First-principles data

* AsSbSTe2, two-dimensional (2D) nanosheet: LDA unit-cell edge length a 3.974 Å, avg. NN distance rNN 2.768 Å, thickness between the outermost atoms 6.844 Å, shortest Sb nearest-neighbour distance 2.655 Å, distance from Sb to its farthest first-shell neighbor 2.655 Å
* Fe2PtNi5 [Pmmm]: PET-OMat-S (machine-learned potential) minimum optical phonon frequency ω_min at the Γ point (imaginary modes negative) 116.5 cm⁻¹
* trigonal Te [P3121]: PBE+D3(BJ) unit-cell edge length a 4.308 Å, c-axis length 5.979 Å, crystal density 6.616 g/cc, avg. NN distance rNN 2.917 Å, shortest Te nearest-neighbour distance 2.917 Å, distance from Te to its farthest first-shell neighbor 2.917 Å; vs observed: a = 4.45, c = 5.91 Å (298 K), density = 6.25 g/cm³ (metallic, 293 K)
* Cu7MnAs4 [P-42m, No. 111], 1 GPa: PBE total magnetic moment per atom 0.21 μB/atom
* rutile NbO2: PBE average volume per atom 12.1 A^3/atom; vs observed: NbO2 (I41/a): volume = 11.72 Å³/atom (diffraction)
* Li3VF7 [R3m]: r2SCAN maximum local spin moment 0.970 Bohr magnetons
* NiPt [P2, No. 3]: MACE-MPA-0 (machine-learned potential) formation energy -0.06 eV atom⁻¹; vs observed: NiPt (P4/mmm): formation enthalpy = -19 kJ/mol (298 K, calorimetry)
* VWO5 [Pmm2], +1.5% biaxial strain in the (001) plane: PBE average volume per atom 13.3 A^3/atom
* Sn2HfZrO6 [P4mm, No. 99]: SevenNet-0 (machine-learned potential) formation energy -2.48 eV atom⁻¹
* HfFePdSi2 [I-4m2, No. 119]: r2SCAN DOS near EF (about ±0.2 eV) 0.451 states/eV per atom
* Nb3V3S8 [Pm, No. 6], +2.4% biaxial strain parallel to (100), zero out-of-plane strain: PBEsol DOS near EF (about ±0.4 eV) 0.538 states/eV per atom, strain energy per atom 13.85 meV atom⁻¹, average in-plane normal stress (+ tensile, − compressive) 5.145 GPa
* Ti2CN [P4/mmm, No. 123]: SevenNet-l3i5 (machine-learned potential) formation energy -1.38 eV atom⁻¹
* GeWTe3, two-dimensional (2D) nanosheet: PBEsol (remark: doubtful: the gap is so narrow that the bands may be crossed or inverted) calculated lowest direct bandgap 0.213 eV
* Co2Ni2GeSi3 [Pm, No. 6], ε_biax = +0.8% in the (001) plane: r2SCAN calculated band gap Eg 0.00 eV
* ordered Si0.5Ge2.5P4 [Pm, No. 6]: LDA average volume per atom 21.6 A^3/atom
* Ru2Rh3Co3 [P3m1], +1% biaxial strain in the (0001) plane: PBEsol unit-cell edge length a 2.661 Å, c-axis length 16.56 Å, crystal density 11.24 g/cc, avg. NN distance rNN 2.554 Å, shortest Co nearest-neighbour distance 2.527 Å, distance from Co to its farthest first-shell neighbor 2.661 Å
* GaAl2NAs2 [Imm2, No. 44]: PBE unit-cell edge length a 3.792 Å, b lattice parameter 11.35 Å, c-axis length 5.219 Å, crystal density 4.250 g/cc, avg. NN distance rNN 2.121 Å
* Ga5P2As2Sb [R3m, No. 160]: PBE calculated band gap Eg 0.00 eV
* rock-salt LiBr, 1 GPa: PBE+D3(BJ) (remark: doubtful) directionally averaged hole effective mass (harmonic mean) 0.973 m0
* ordered Ge0.75Si0.25O2 [P2/m, No. 10], [001] axis strained by +1.6%, remaining dimensions unchanged: PBE strain energy per atom 1.785 meV atom⁻¹, tension-positive uniaxial stress 4.373 GPa
* TiMoN2 [P-6m2, No. 187], P-6m2 atomic arrangement with 6% mixed pairs: PET-MAD-S 1.6 (machine-learned potential) configurational energy relative to the ordered P-6m2 structure containing 12% unlike pairs 5.547 meV atom⁻¹
* In2GeSiO7 [Cm, No. 8], ε_biax = -3% in the (001) plane: r2SCAN electron effective mass 0.32 m0
* HfWO4 [Pc, No. 7], +1% biaxial strain parallel to (001), zero out-of-plane strain: PBE DOS near EF (about ±0.4 eV) 0.377 states/eV per atom, strain energy per atom 3.246 meV atom⁻¹, average in-plane normal stress (+ tensile, − compressive) 4.831 GPa
* TiSiC2 [P63mc], +1% biaxial strain in the (0001) plane: WC calculated band gap Eg 1.02 eV